Er4Ni2CdSn in No. 140 / r2SCAN / calculated density 9.12 g/cm3 / ΔE vs. competing phases 33 meV atom⁻¹ / N(EF) 0.87 per eV per atom
tetrazine-pillared Rh2 bis(fumarate) framework / PBE-D4 / binding energy of CF4 22.9 kJ/mol / calculated density 1.12 g/cm3 / diameter of the largest sphere that fits in the pores 6.98 Å / largest free sphere diameter 5.4 Å
K2ZnO2 in No. 72 / r²SCAN+rVV10 / calculated density 3.56 g/cm3 / cohesive energy per atom 3.37 eV per atom [experimental value: density = 3.36 g/cm³ (orthorhombic)]
YGeCl5 in No. 11 / HSE06 / calculated minimum direct band gap 5.01 eV
Al2Nb2Re2O15 in R-3m / r2SCAN / average volume per atom 17.4 Å3/atom
tricalcium silicate in No. 130 / r2SCAN / average volume per atom 13.2 Å3/atom [experimental value: Ca3SiO5 (Cm): volume = 13.36 Å³/atom (diffraction)]
Nd4Ni2PbSb3 in Cmm2 / r2SCAN / E_f -0.99 eV per atom
PX-phase lead titanate / r²SCAN+rVV10 / E_f -2.58 eV per atom [experimental value: PbTiO3 (macedonite, P4mm): formation enthalpy = -1198.7 kJ/mol (298.15 K)]